How well do first-principles methods describe Pr3Sn (Pm-3m)?

Volume: calculated: r2SCAN 31.09 Å³/atom | lab: 31.06 Å³/atom (diffraction)